Task: estimate the MACE-MPA-0 (machine-learned potential) result for MgB₂GeO₆ (space group R3̄) (+1.5% biaxial strain in the (11-20) plane).
Answer: atomic volume 9.2 Å³/atom

Q: What does BEEF-vdW give for IrCoGeSi (space group Pmn2₁)?
A: The atomic volume is 13.9 Å³/atom.

Q: What does DFT (r2SCAN) give for Au3Ag (space group Cmmm)?
A: The atomic volume is 17.5 Å³/atom.

Task: estimate the hybrid DFT (HSE06) result for Cs₂CdZn₂O₄ (space group C2/m).
Answer: atomic volume 17.8 Å³/atom

Task: estimate the DFT (r2SCAN) result for ordered Sr₂PBr₀.₅I₀.₅ (space group R3̄m).
Answer: atomic volume 33.4 Å³/atom

Task: estimate the DFT (PBEsol) result for ordered Mg₀.₅Cd₀.₅S₀.₂₅Te₀.₇₅ (space group Cm) (at 0.5 GPa).
Answer: atomic volume 30.5 Å³/atom

Q: What does PET-OMAD-S (machine-learned potential) give for MgLa2GeO6 (space group R-3)?
A: The atomic volume is 11.9 Å³/atom.

Experiment gives TiSe (P63/mmc) a volume of 17.06 Å³/atom (diffraction).
Q: What does LAK give for TiSe (space group P6̄m2)?
A: The atomic volume is 17.6 Å³/atom.